Computed values

| crystal | space group | system | method | result | lab value |
|---|---|---|---|---|---|
| ordered Ge₀.₂₅Si₀.₇₅ | R3m, rhombohedral | at 1.5 GPa | PET-OMAD-S (machine-learned potential) | lowest optical phonon at the zone centre (negative if imaginary) 81.17 cm⁻¹ | - |
| willemite-II Si₃N₄ | - | - | PET-OMAD-S (machine-learned potential) | energy relative to the Fd-3m structure 7.05 meV/atom | - |
| MoCo2Ni | Pmm2 | on the lattice of MnCo2Ni | DFT (PBE) | mean distance to the nearest neighbour 2.421 Å; mean distance from the Mo site to its 12 nearest neighbours 2.529 Å | - |
| cubic perovskite AlBiO₃ | Pm3̄m, cubic | at 2.5 GPa | DFT (r2SCAN) | calculated band gap 2.15 eV | - |
| MgZnW₂O₆ | R3, rhombohedral | - | DFT (PBEsol) | density of states within about 0.2 eV of the Fermi level 0.503 states/eV per atom | - |
| ZrGeSiO₆ | P2, monoclinic | - | DFT (PBE) | mean electron mass 0.79 m_e | - |
| CuGaSe₂ | P6₃/mmc, hexagonal | +3% biaxial strain in the (0001) plane | DFT (PBEsol) | volume 23.6 Å³/atom | unstrained CuGaSe2 (I-42d): volume 21.76 Å³/atom (293 K, diffraction) |
| CaCdAsBr | Pmm2, orthorhombic | at 1 GPa | DFT (r2SCAN) | lattice constant a 4.673 Å; lattice constant b 5.032 Å; lattice constant c 5.637 Å; density 3.850 g/cm³; mean distance to the nearest neighbour 2.681 Å | - |
| NbH₅ | I4/m, tetragonal | - | DFT (r2SCAN) | density of states within about 0.2 eV of the Fermi level 0.289 states/eV per atom | - |
| Li₄NbO₄ | I4/m, tetragonal | at 8 GPa | DFT (PBEsol) | density of states within about 0.2 eV of the Fermi level 0.028 states/eV per atom | - |
| cubic perovskite LiBaF₃ | - | - | DFT (PBE) | energy of formation -3.51 eV/atom | - |
| TaNiSi₂ | Pmn2₁, orthorhombic | - | PET-OMat-S (machine-learned potential) | lowest optical phonon at the zone centre (negative if imaginary) 91.04 cm⁻¹ | - |
| WTaSe₂Te₂ | P6̄m2, hexagonal | - | r2SCAN+D3(BJ) | energy of formation -0.42 eV/atom | - |
| blue gold (AuIn₂) | - | -1% biaxial strain in the (001) plane | DFT (PBEsol) | volume 22.9 Å³/atom | unstrained AuIn2 (Fm-3m): volume 22.91 Å³/atom (diffraction) |
| Ga₄TeSeS₂ | P3m1, trigonal | - | PBE+D3(BJ) | lowest optical phonon at the zone centre (negative if imaginary) 21.26 cm⁻¹ | - |
| ilmenite-type NaNbO₃ | - | -2% uniaxial strain along [11-20] | HSE06@PBE | calculated smallest direct gap 5.982 eV | unstrained NaNbO3 (Pbcm): smallest direct gap 4.45 eV (295 K, spectroscopic ellipsometry) |